DFT results

trigonal RhCo (space group P3m1, trigonal) by GGA-PBEsol (remark: without LO-TO splitting) => maximum zone-center phonon frequency (no LO-TO splitting) 295 cm-1
NaCl-type NaI, +0.8% biaxial strain in the (110) plane by GGA-PBEsol (remark: without LO-TO splitting) => maximum zone-center phonon frequency (no LO-TO splitting) 120 cm-1 [observed: NaI (Fm-3m): highest zone-centre phonon = 115 cm⁻¹ (film, far-infrared transmission)]